We ran r2SCAN+rVV10 on the (01-18) surface of Bi3Se2 in R-3m and found that its E_surf is 0.33 J m-2.
We ran DFT-r2SCAN on oxygen at an interstitial site (Oᵢ) in orthorhombic BFe₃ and found that its interstitial oxygen binding energy is 0.36 eV, its relaxation volume of one O interstitial is 9.2 Å³ and its ΔM_tot of the cell on adding one O atom is 1.3 μ_B.
When Zr3AsTe3 in P21/m is calculated with DFT-PBEsol, the ρ is 6.97 g/cm³, the decomposition energy (negative if stable) is 30 meV atom⁻¹ and the electronic density of states at the Fermi level N(E_F) is 0.47 per eV per atom.
We ran r2SCAN+rVV10 on the cesium thulium cadmium telluride CsTmCdTe₃ in #63 (remark: 4f levels left out) and found that its calculated electronic band gap is 1.84 eV. In experiments on it, the band gap is 2.01 eV (orthorhombic).
We ran r2SCAN+rVV10 on the (01-12) surface of In2BiTe in R-3m and found that its E_surf is 0.61 J m-2.
When bronze-phase O₂Ti is calculated with DFT-r2SCAN, the shear elastic modulus is 67 GPa and the Young's modulus E is 182 GPa. When O2Ti (phase not stated) is measured, the Young's modulus is 283 GPa (298 K, isotropic average from single-crystal elastic constants). When O2Ti (rutile, P42/mnm) is measured, the shear modulus is 112.04 GPa (single crystal, 298 K, Hill average from single-crystal constants, ultrasonic pulse).
We ran DFT-r2SCAN on scheelite-type CaMoO₄ in #88 and found that its position of the hole polaron level relative to the valence band edge is 1.32 eV and its hole self-trapping energy is 0.411 eV.
When Ti₅AgSn₃ intermetallic in #193 is calculated with r2SCAN+rVV10, the shear elastic modulus is 68 GPa and the Young's modulus E is 171 GPa.
When the tantalum vanadium oxide TaVO₅ in #62 is calculated with r2SCAN+U, the ΔH_f is -2.79 eV atom⁻¹.
When the molybdenum nickel phosphide Mo₂NiP in #12 is calculated with DFT-r2SCAN, the shear elastic modulus is 100 GPa and the Young's modulus E is 267 GPa.
We ran HSE06, as a correction to r2SCAN+rVV10 on the (110) surface of Al2GeSe in I-42d and found that its ionization potential from the HSE06 hybrid functional is 5.45 eV and its electron affinity (EA) from the HSE06 hybrid functional is 3.66 eV.
We ran the RPA on the bulk modulus (on r2SCAN's orbitals) on L12 Ni3Ge in Pm-3m and found that its bulk modulus K calculated within the RPA is 197 GPa.
We ran DFT-r2SCAN on the (010) facet of palladium telluride Pd₁₃Te₂ in #2 and found that its work function Φ is 4.75 eV.
When the (001) facet of tantalum vanadium silicide Ta₂V₃Si₃ in #72 is calculated with DFT-r2SCAN, the E_surf is 2.44 J m-2.
We ran r2SCAN+rVV10 on Ag₃SbTe₃ in #148 and found that its ΔH_f is -0.06 eV atom⁻¹.
We ran DFT-r2SCAN on Ga3AlN4 in Pm and found that its calculated lowest direct bandgap is 2.89 eV. Experiment gives Ga3AlN4 (alloy, P63mc) a band gap of 3.95 eV (film, 106 nm, 300 K, spectroscopic ellipsometry).
When N₂OZr₂ in #12 is calculated with r2SCAN+rVV10, the calculated electronic band gap is 2.12 eV.
We ran the study of adsorption in HSE06 (starting from r2SCAN's structures) on the (110) surface of In2GeS in I-42d and found that its E_ad of C using HSE06 is 4.22 eV.
When AsCdSbSn in #9 is calculated with DFT-r2SCAN, the γ (most stable face and termination) is 0.48 J m-2.
When the magnesium beryllium selenide MgBe₂Se₃ in #36 is calculated with DFT-HSE06, the calculated electronic band gap is 4.38 eV.
When defect chalcopyrite CdGa₂S₄ is calculated with DFT-HSE06, the calculated lowest direct bandgap is 3.26 eV, the calculated energy gap including spin-orbit interaction is 3.24 eV, the ρ is 3.90 g/cm³ and the decomposition energy (negative if stable) is -30 meV atom⁻¹. In experiments on it, the smallest direct gap is 3.25 eV (thiogallate, 300 K, forbidden transition, optical), the band gap is 3.44 eV (single crystal, photoelectric measurements) and the density is 4.03 g/cm³ (defect chalcopyrite).
When chlorine at an interstitial site (Clᵢ) in vanadium gallium carbide V₃Ga₂C in #213 is calculated with DFT-r2SCAN, the ΔM_tot of the cell on adding one Cl atom is 0.00 μ_B.
When a CaCoOTe(101̄0) slab in #186 is calculated with r2SCAN+U, the ionisation energy is 5.19 eV.
We ran r2SCAN, for its lowest face on Ti3SnN2 in P63/mmc and found that its surface energy is 1.30 J m-2 and its workfunction ϕ is 3.50 eV.
When interstitial Ca in Lu2O3 in Ia-3 is calculated with DFT-r2SCAN, the interstitial calcium binding energy is -3.99 eV, the single-Ca insertion potential is -1.99 V, the relaxation volume of one Ca interstitial is 15.6 Å³ and the ΔM_tot of the cell on adding one Ca atom is 0.00 μ_B.
When Zr3TaN4 in Pm-3m is calculated with DFT-r2SCAN, the ρ is 9.09 g/cm³, the decomposition energy (negative if stable) is 121 meV atom⁻¹, the cohesive energy is 7.21 eV atom⁻¹ and the electronic density of states at the Fermi level N(E_F) is 0.36 per eV per atom.
We ran DFT-HSE06 on GeO₃₂Pb₇Ti₈ in #42 and found that its ΔH_f is -1.95 eV atom⁻¹.
When CsN₂O₆ in #15 is calculated with DFT-r2SCAN, the ΔH_f is -0.61 eV atom⁻¹.
We ran the study of adsorption in HSE06+D4 (starting from r2SCAN's structures) on a Hf₅NSi₃(112̄2) slab in #193 and found that its energy of adsorption of hydrogen from D4-corrected HSE06 is -1.32 eV.
When Ni₃Zn intermetallic in #221 is calculated with DFT-r2SCAN, the ΔH_f is -0.10 eV atom⁻¹.
When the (331) facet of yttrium manganese oxide Y₂Mn₂O₇ in #227 is calculated with DFT-r2SCAN (remark: may be polar), the E_surf is 1.53 J m-2.
When beta-K2SO4-type O₄SeTl₂ (gap: G0W0, wavelength: 589, thickness: 500) is calculated with r2SCAN+rVV10 with independent particles and G0W0's gap, the spread of the absorption onset energy E_onset between polarisations is 0.09 eV, the optical absorption coefficient α at 589 nm is 0.00 per μm, the maximum theoretical power conversion efficiency (PCE) of a solar absorber layer 500 nm thick is 0.0 %, the ion-clamped dielectric constant within the independent-particle approximation (IPA) is 3.76 and the Abbe coefficient is 34.6.